Computed values

With r2SCAN, we obtain for the scandium vanadium tantalum oxide ScVTa$_2$O$_8$ in P2 a lattice constant a of 4.724 Å, a lattice constant b of 5.662 Å, a lattice constant c of 5.093 Å, a density of 7.141 g/cm³, a mean distance to the nearest neighbour of 1.954 Å and a β of the conventional cell of 90.03 °. Calculations on GeSiC$_3$ in Imm2 (under 7.5 GPa pressure) with r2SCAN yield a lattice constant a of 2.771 Å, a lattice constant b of 15.98 Å, a lattice constant c of 4.353 Å, a density of 4.712 g/cm³, a mean distance to the nearest neighbour of 1.720 Å and a shortest distance from Si to its first shell of neighbours of 1.825 Å. Calculations on the Mn-Cu-Ga compound MnCu$_2$Ga in Fm-3m (input cell with Fm-3m symmetry) with r2SCAN yield a lattice constant a of 5.916 Å, a density of 8.075 g/cm³, a mean distance to the nearest neighbour of 2.562 Å and a shortest distance from Cu to another atom of 2.562 Å. Calculations on the hafnium tin platinum selenide HfSnPtSe$_6$ in R3 (under 4 GPa pressure) with HSE06+D3 yield a lattice constant a of 6.352 Å, a lattice constant c of 17.24 Å, a density of 7.987 g/cm³, a mean distance to the nearest neighbour of 2.538 Å, a shortest distance from Pt to its first shell of neighbours of 2.504 Å and a longest distance from Pt to its first shell of neighbours of 2.507 Å. With r2SCAN, we obtain for Mo$_2$Hf$_3$C$_2$N$_3$ in R3m a lattice constant a of 3.230 Å, a lattice constant c of 38.08 Å, a density of 11.49 g/cm³, a mean distance to the nearest neighbour of 2.196 Å, a shortest distance from N to its first shell of neighbours of 2.185 Å and a longest distance from N to its first shell of neighbours of 2.491 Å. Calculations on Y$_3$PSb$_2$ in P-3m1 (+0.75% equibiaxial strain in (0001)) with r2SCAN yield a lattice constant a of 4.271 Å, a lattice constant c of 10.49 Å, a density of 5.420 g/cm³, a mean distance to the nearest neighbour of 2.993 Å, a shortest distance from P to its first shell of neighbours of 2.912 Å and a longest distance from P to its first shell of neighbours of 2.912 Å. Calculations on CoAu5In2Bi2 in P3m1 (at 1 GPa) with r2SCAN yield a lattice constant a of 4.477 Å, a lattice constant c of 12.45 Å, a density of 12.99 g/cm³, a mean distance to the nearest neighbour of 2.744 Å, a shortest distance from Au to its first shell of neighbours of 2.729 Å and a longest distance from Au to its first shell of neighbours of 3.505 Å. Calculations on the potassium sodium aluminum germanide KNaAl$_2$Ge$_2$ in P4mm (under 8 GPa pressure) with PBEsol yield a lattice constant a of 4.051 Å, a lattice constant c of 7.222 Å, a density of 3.661 g/cm³, a mean distance to the nearest neighbour of 2.710 Å, a shortest distance from Al to its first shell of neighbours of 2.546 Å and a longest distance from Al to its first shell of neighbours of 2.553 Å. With HSE06, we obtain for MgCN$_2$ in R-3m (uniaxial strain ε = -3% along [0001]) a lattice constant a of 3.309 Å, a lattice constant c of 13.67 Å, a density of 2.473 g/cm³, a mean distance to the nearest neighbour of 1.458 Å, a shortest distance from N to its first shell of neighbours of 1.215 Å and a longest distance from N to its first shell of neighbours of 1.215 Å. When unstrained MgCN2 (R-3m) is measured, a = 3.273, c = 14.128 Å (powder X-ray diffraction). With HSE06+D3, we obtain for GeS$_2$ in P4$_2$/nmc a lattice constant a of 3.471 Å, a lattice constant c of 11.45 Å, a density of 3.291 g/cm³, a mean distance to the nearest neighbour of 2.229 Å, a shortest distance from S to its first shell of neighbours of 2.229 Å and a longest distance from S to its first shell of neighbours of 2.229 Å. Experiment gives it a = 3.469, c = 10.975 Å (powder, Rietveld refinement). Experiment gives GeS2 (phase not stated) a density of 2.94 g/cm³ (287 K). With HSE06+D3, we obtain for C$_{14}$H$_{12}$N$_2$O$_4$ in P-1 (-1.6% equibiaxial strain in (001)) a lattice constant a of 3.782 Å, a lattice constant b of 8.709 Å, a lattice constant c of 9.897 Å, a density of 1.505 g/cm³, a mean distance to the nearest neighbour of 1.131 Å and a shortest distance from O to its first shell of neighbours of 1.056 Å. Measurements on C14H12N2O4 (P-1) find a = 3.875, b = 8.906, c = 10.016 Å (on the paper's own axes). With r2SCAN, we obtain for the niobium vanadium nitride Nb$_3$VN$_5$ in Cm a lattice constant a of 9.594 Å, a lattice constant b of 4.218 Å, a lattice constant c of 6.774 Å, a density of 6.825 g/cm³, a mean distance to the nearest neighbour of 2.056 Å and a β of the conventional cell of 134.8 °. With r2SCAN+D3(BJ), we obtain for trigonal Pd3TeSSe4 in P3m1, #156 ((0001) plane strained biaxially by +0.5%) a lattice constant a of 3.793 Å, a lattice constant c of 14.48 Å, a density of 7.318 g/cm³, a mean distance to the nearest neighbour of 2.531 Å, a shortest distance from Pd to its first shell of neighbours of 2.480 Å and a longest distance from Pd to its first shell of neighbours of 2.624 Å. With r2SCAN+rVV10, we obtain for ScSb3Se6 in R3m (R3m order with 17% unlike pairs) a lattice constant a of 3.986 Å, a lattice constant c of 57.78 Å, a density of 5.540 g/cm³ and a mean distance to the nearest neighbour of 2.776 Å. With r2SCAN, we obtain for the Hf-Pd-Ag compound HfPdAg in I4mm (uniaxial strain ε = +0.5% along [110]) a lattice constant a of 3.473 Å, a lattice constant c of 8.723 Å, a density of 12.40 g/cm³, a mean distance to the nearest neighbour of 2.803 Å, a shortest distance from Pd to its first shell of neighbours of 2.787 Å and a longest distance from Pd to its first shell of neighbours of 3.031 Å. Calculations on Ni$_2$Sr$_2$As$_2$N in C2/m with r2SCAN yield a lattice constant a of 11.59 Å, a lattice constant b of 3.969 Å, a lattice constant c of 7.051 Å, a density of 5.740 g/cm³, a mean distance to the nearest neighbour of 2.207 Å and a β of the conventional cell of 125.5 °. With PBEsol, we obtain for Fe7Ni in Cmmm a lattice constant a of 2.806 Å, a lattice constant b of 3.929 Å, a lattice constant c of 15.73 Å, a density of 8.612 g/cm³ and a mean distance to the nearest neighbour of 2.411 Å. Calculations on the scandium zirconium nitride Sc$_2$Zr$_3$N$_4$ in P-3m1 with r2SCAN yield a lattice constant a of 3.233 Å, a lattice constant c of 13.11 Å, a density of 5.873 g/cm³ and a mean distance to the nearest neighbour of 2.260 Å. With PBEsol, we obtain for the Fe-Co-Al compound Fe$_3$Co$_2$Al$_3$ in R3m (under 9 GPa pressure) a lattice constant a of 3.920 Å, a lattice constant c of 19.27 Å, a density of 7.118 g/cm³, a mean distance to the nearest neighbour of 2.378 Å, a shortest distance from Al to its first shell of neighbours of 2.368 Å and a longest distance from Al to its first shell of neighbours of 2.777 Å. Calculations on C4H8N3O4P in P1 with HSE06+D3 yield a lattice constant a of 4.535 Å, a lattice constant b of 6.426 Å, a lattice constant c of 6.576 Å, a density of 1.696 g/cm³, a mean distance to the nearest neighbour of 1.156 Å and a shortest distance from P to its first shell of neighbours of 1.394 Å. In the lab, C4H8N3O4P (P1) shows a = 4.562, b = 6.474, c = 6.593 Å (single crystal, 293 K, single-crystal X-ray diffraction, on the paper's own axes). Calculations on the tin germanide Sn$_3$Ge$_2$ in Imm2 (uniaxial strain ε = -0.5% along [001]) with r2SCAN yield a lattice constant a of 4.399 Å, a lattice constant b of 22.08 Å, a lattice constant c of 6.157 Å, a density of 5.569 g/cm³, a mean distance to the nearest neighbour of 2.624 Å and a shortest distance from Sn to its first shell of neighbours of 2.653 Å. Calculations on the ruthenium silver fluoride RuAgF$_6$ in R-3 (uniaxial strain ε = -1.2% along [0001]) with HSE06 yield a lattice constant a of 5.631 Å, a lattice constant c of 15.03 Å, a density of 3.899 g/cm³, a mean distance to the nearest neighbour of 1.938 Å, a shortest distance from F to its first shell of neighbours of 1.863 Å and a longest distance from F to its first shell of neighbours of 1.863 Å. Calculations on ZnAg$_2$SiSe$_2$Te$_2$ in C2 (uniaxial strain ε = +2% along [100]) with r2SCAN yield a lattice constant a of 14.21 Å, a lattice constant b of 5.773 Å, a lattice constant c of 5.770 Å, a density of 5.556 g/cm³, a mean distance to the nearest neighbour of 2.479 Å and a shortest distance from Ag to its first shell of neighbours of 2.667 Å. With r2SCAN, we obtain for the V-Pd compound V$_3$Pd$_7$ in C2/m (FM) a lattice constant a of 13.99 Å, a lattice constant b of 3.899 Å, a lattice constant c of 5.477 Å, a density of 10.19 g/cm³, a mean distance to the nearest neighbour of 2.699 Å and a β of the conventional cell of 101.8 °.